CaHPO4·2H2O (Cc): calculated and measured properties

Young's modulus: calculated: r2SCAN+rVV10 60.2 GPa | measured: 63.3 GPa (powder, isotropic compact, extrapolated from high pressure to full density, ultrasonic wave propagation)
Volume: calculated: r2SCAN+rVV10 9.14 Å³/atom | measured: 9.35 Å³/atom (80 K, diffraction); 9.41 Å³/atom (225 K, diffraction); 9.43 Å³/atom (250 K, diffraction)
Poisson's ratio: calculated: r2SCAN+rVV10 0.32 | measured: 0.31 (ultrasonic)
Shear modulus: calculated: r2SCAN+rVV10 22.8 GPa | measured: 24 GPa (ultrasonic)